dolomite-type MgB2SnO6 by PBE0@PBE → theoretical band gap 6.5 eV
ordered In0.75Ga0.25P in P-4m2, tetragonal by DFT (LDA) → theoretical band gap 0.7 eV; vs experimental value: In0.75Ga0.25P (P63mc): band gap 1.6 eV (nanostructure, 10 K, photoluminescence assigned to band-to-band emission)